DFT results

When an atomically thin sheet of ZrTiTeSe3 is calculated with SevenNet-0 (machine-learned potential), the mixing enthalpy ΔH_mix with respect to ZrTiSe4 and ZrTiTe4 in the same 2D structure is -24.83 meV/atom.
When Fe_{Ga} in GaAlNAs (R3m) (1 in 7) is calculated with PBE, the lattice parameter along the a axis is 3.448 angstrom, the c is 18.50 angstrom, the avg. dopant–NN distance is 1.880 angstrom and the atomic volume change ΔΩ/Ω0 is -4.425 %.
We ran PBEsol on Sc4AlGa3O12 (R3) (remark: doubtful) and found that its harmonic mean of the directional hole effective masses is 2.381 m0.
When B_{Ga} in GaAl3 (C2/m) (1 in 9) is calculated with PBE, the average bond length at the dopant site (12 nearest neighbors) is 2.825 angstrom and the atomic volume change ΔΩ/Ω0 is -0.513 %.
When a neutral Hf-on-Sn antisite in HfSnS4 (Imma) (24-atom cell, from the pure elements) is calculated with PBE, the formation energy E_f is -3.79 eV.
When SrGeTeS6 (P312) is calculated with PBEsol, the calculated energy band gap is 0.00 eV.
When Mo_{Ni}^× in strontium nickel molybdate (Sr2NiMoO6) (I4/m) (40-atom cell) is calculated with PBEsol, the calculated HOMO-LUMO gap is 0.000 eV.
When an atomically thin sheet of CdI2-type hafnium disulfide (1 layer) is calculated with PET-OMat-S+D3(BJ) (machine-learned potential), the formation energy is -1.61 eV atom⁻¹.
When KLiNb2Se4 (P-3m1) is calculated with PET-OMat-S (machine-learned potential), the V/N is 20.9 Å^3/atom.
We ran SCAN on a neutral Si vacancy (site 1 of 4) in W3MoSi8 (P2/m) (24-atom cell) and found that its electronic density of states near the Fermi level (within about 0.4 eV) is 0.357 states/eV per atom.
When an atomically thin sheet of WZrS3Te is calculated with r2SCAN, the electronic density of states near the Fermi level (within about 0.4 eV) is 0.485 states/eV per atom.
We ran PBEsol on Ga substituting for Ge in Cu2FeGeS4 (I-42m) (1 in 4) (remark: doubtful) and found that its average bond length at the dopant site (4 nearest neighbors) is 2.310 angstrom.
We ran RPBE on the (11-20) surface of Ga2Te3 (R-3m) (8.1 Å film) and found that its ionisation energy is 4.82 eV.
When Cu_{Co} in orthorhombic cobalt monophosphide (1 in 16) is calculated with PBEsol, the lattice parameter along the a axis is 5.015 angstrom, the cell parameter along the b axis is 3.246 angstrom, the c is 5.500 angstrom, the average bond length at the dopant site (10 nearest neighbors) is 2.457 angstrom and the atomic volume change ΔΩ/Ω0 is 1.159 %.
We ran HSE06 on P_{In}^× in InGaP2 (P3m1) (36-atom cell) (remark: doubtful) and found that its calculated largest energy gap near the Fermi level is 0.719 eV. In experiments on InGaP2 (phase not stated), the band gap is 1.83 eV (p-type layer in tandem cell).
When the (101) surface of RuNiSi4 (P4/mmm) (9.5 Å film) is calculated with PBEsol, the work function φ is 5.03 eV.
We ran optB88-vdW on an atomically thin sheet of 1T-hafnium diselenide (P-3m1) (2 layers) and found that its ionisation energy is 5.85 eV.
We ran PBE on a (11-20) surface slab of Al4PAs2Sb (about 8 Å thick (on the ordered crystal's own axes), with Bi for the outermost Sb) and found that its ionisation energy is 5.00 eV.
We ran PBE+D3(BJ) on a sheet of CuNi3I8 (C2/m) (1 layer) and found that its electronic density of states near the Fermi level (within about 0.2 eV) is 0.461 states/eV per atom, its DOS spin polarization near EF is 35.60 % and its largest local magnetic moment (spin contribution) is 1.176 μB.
We ran r2SCAN on wurtzite MgO (P63mc) and found that its calculated minimum direct band gap is 4.152 eV. In the lab, MgO (Fm-3m) shows a band gap of 7.8 eV.
When an atomically thin sheet of ZrSSe (P6_3mc) (2 layers) is calculated with PBE (remark: doubtful), the ionisation energy is 6.10 eV.
When As_{Zn}^× in KZnAs (P6_3/mmc) (24-atom cell) is calculated with PBEsol (remark: doubtful: the moment doesn't fit the electron count, so bands are partly filled on this k-mesh), the cell spin magnetic moment is 0.556 μB and the largest local magnetic moment (spin contribution) is 0.109 μB.
When the (010) Ti2N2O surface (Cmc2_1) (9.0 Å film) is calculated with PBEsol, the ionisation energy is 4.72 eV.
We ran PBE0@PBE on v_{Se}^× (next to 3 Cd and 1 Zn) in CdZnSe2 (R3m) (under +2% of biaxial strain in the (0001) plane ({111} on the underlying cubic axes), 28-atom cell) and found that its calculated largest energy gap near the Fermi level is 3.058 eV and its calculated HOMO-LUMO gap is 3.058 eV. As measured, undoped CdZnSe2 (alloy, F-43m) has a band gap of 2.1 eV (experimental value quoted from Adachi's 2009 compilation).